Simulation summary

PBEsol gives GaAl2As3 (Imm2) a theoretical band gap of 1.34 eV.
PBE0@PBE predicts that RbBe2BO3F2 (R32) (-3.6% biaxial strain in the (0001) plane) has a theoretical band gap of 8.38 eV. Experimentally, unstrained RbBe2BO3F2 (R32) has an optical gap of 8.18 eV (UV absorption edge).
WC gives NiCu3 (Pm-3m) a theoretical band gap of 0.00 eV. In experiments on Cu0.75Ni0.25 (alloy, Fm-3m), the band gap is 0 eV (metallic, no gap).
HSE06@PBE gives In5AlP6 (Pm) a theoretical band gap of 1.44 eV.